Task: estimate the r2SCAN+U result for AgCoPO4 (P-1).
Answer: largest atomic moment 2.61 μB, magnetisation 0.00 T and lead of parallel spins over the best other order -4 meV per magnetic atom

Q: What does HSE06+D3 give for germanium arsenide (C2/m)?
A: The computed band gap is 0.73 eV.
Experimentally, it has a band gap of 0.8 eV (monoclinic layered, single crystal, 77 K, scanning tunnelling spectroscopy).

Q: What does DFT (r2SCAN) give for a (001)-oriented surface of Sr$_8$Pd$_{23}$MoO$_{32}$ (strontium palladium molybdenum oxide) (I$\bar{4}$m2)?
A: The surface energy is 1.70 J/m2.

Q: What does DFT-LDA give for intermetallic Y$_{31}$TiAg$_{32}$ (Im$\bar{3}$m)?
A: The bulk modulus is 85 GPa.

Task: estimate the DFT (r2SCAN) result for a (101)-oriented surface of Sc$_2$Ti$_3$Ge$_4$ (scandium titanium germanide) (Pnma).
Answer: work function 3.95 eV

Task: estimate the HSEsol result for lanthanum copper oxytelluride (P4/nmm).
Answer: formation energy -2.11 eV/atom

Task: estimate the r2SCAN+rVV10 result for K$_2$Ag$_2$SnTe$_4$ (potassium silver tin telluride) (Fmm2).
Answer: shear modulus 13 GPa and Young's modulus 34 GPa

Task: estimate the r2SCAN+rVV10 result for MgCoOS (P6$_3$mc).
Answer: density 3.88 g/cm³, energy above competing phases 249 meV/atom and cohesive energy 4.69 eV/atom

Task: estimate the r2SCAN+rVV10 result for AlB2-type hafnium diboride (P6/mmm).
Answer: volume 9.8 Å³/atom
In the lab, HfB2 (P6/mmm) shows a volume of 9.90 Å³/atom (diffraction).

Q: What does DFT (r2SCAN) give for intermetallic ErFeIr (Imma) (remark: 4f moments left out)?
A: The net magnetic moment is 0.90 μB/atom.

Task: estimate the DFT (r2SCAN) result for a (221)-oriented surface of awaruite (FeNi$_3$).
Answer: surface energy 2.52 J/m2

Task: estimate the the study of adsorption in the RPA (on RPBE's orbitals and structures) result for a (100)-oriented surface of NiRh$_2$InB (nickel rhodium indium boride) (P4/mmm) (sites: 2).
Answer: energy of H on one atom less that at its best other site, in the RPA 0.35 eV and energy of CO on one atom less that at its best other site, in the RPA -0.26 eV

Q: What does HSE06+D3 give for CdGa$_4$P$_4$S (R3m)?
A: The formation energy is -0.53 eV/atom.

Task: estimate the DFT (r2SCAN) result for a (301)-oriented surface of Hf$_2$ReB$_2$ (hafnium rhenium boride) (P4/mbm).
Answer: surface energy 3.36 J/m2

Q: What does r2SCAN+rVV10 give for spinel MgRh$_2$O$_4$ (Fd$\bar{3}$m)?
A: The volume is 11.1 Å³/atom.
Experiment gives it a volume of 11.08 Å³/atom (diffraction).

Task: estimate the r2SCAN+rVV10 result for Ag2HgSiTeSe3 (P1).
Answer: density 6.46 g/cm³, energy above competing phases 41 meV/atom and cohesive energy 3.06 eV/atom

Q: What does DFT (r2SCAN) give for Sc$_5$SiSe$_4$ (I4/m)?
A: The shear modulus is 52 GPa and the Young's modulus is 128 GPa.

Q: What does DFT (r2SCAN) give for scheelite yttrium lithium fluoride?
A: The depth of the self-trapped hole's level is 5.26 eV and the hole self-trapping energy is 1.86 eV.

Q: What does DFT (r2SCAN) give for Ag2InGaSe4 (I-4)?
A: The electronic permittivity by r2SCAN is 8.01.

Q: What does hybrid DFT (HSE06) give for Hf$_2$ZrN$_4$ (hafnium zirconium nitride) (C2/m)?
A: The computed least direct gap is 1.85 eV and the computed band gap with spin-orbit coupling is 1.82 eV.

Task: estimate the DFT (r2SCAN) result for the long-period superstructure epsilon-Cu$_3$Sn(010) surface.
Answer: adsorption energy of H2O by r2SCAN -0.29 eV, adsorption energy of NH3 by r2SCAN -0.52 eV and adsorption energy of H2O less that of NH3 by r2SCAN 0.236 eV

Q: What does hybrid DFT (HSE06) give for Mg$_2$ZnO$_3$ (magnesium zinc oxide) (Cmc2$_1$)?
A: The complexity factor of the electrons in HSE06 is 1, the electron mass in HSE06, in the lightest direction is 0.35 mₑ, the electron mass in HSE06, in the heaviest direction is 0.35 mₑ, the assured complexity factor of the electrons in HSE06 is 1, the assured density-of-states mass of the electrons in HSE06 is 0.35 mₑ and the least vertical distance from the electrons' band to the next, near its edge, in HSE06, up to 5 eV is 4.56 eV.

Q: What does hybrid DFT (HSE06) give for CaTa$_4$O$_{11}$ (calcium tantalum oxide) (P6$_3$22)?
A: The computed least direct gap is 5.22 eV.
In experiments on it, the band gap is 4.4 eV (powder).

Task: estimate the r2SCAN+rVV10 result for Ag2InGaTe2Se2 (C2).
Answer: formation energy -0.40 eV/atom

Task: estimate the r2SCAN, without spin-orbit coupling, over all directions result for yttrium(III) selenide (Fddd).
Answer: mean electron effective mass 0.45 m_e

Task: estimate the hybrid DFT (HSE06) result for a neutral vacant oxygen site in Al$_2$Ge$_2$O$_7$ (C2/c) (O-rich).
Answer: formation energy 3.51 eV

Q: What does the study of adsorption in BEEF-vdW (on RPBE's structures) give for the (110) surface of W (Im-3m) (slab: large)?
A: The spread of the adsorption energy of CO over BEEF-vdW's ensemble is 0.12 eV.

Task: estimate the DFT (r2SCAN) result for Er2Ir2Al (Immm).
Answer: bulk modulus 139 GPa

Q: What does hybrid DFT (HSE06) give for tetragonal yttrium pyrogermanate?
A: The computed least direct gap is 5.83 eV.

Q: What does DFT (r2SCAN) give for Ga$_3$AlO$_6$ (gallium aluminum oxide) (R$\bar{3}$)?
A: The shear modulus is 115 GPa and the Young's modulus is 296 GPa.

Q: What does RPBE give for the (101) surface of FeCo2Al4 (I4/mmm)?
A: The surface energy is 1.72 J/m2.

Task: estimate the r2SCAN+rVV10 result for LiSbS (P4/nmm).
Answer: net magnetic moment 0.00 μB/atom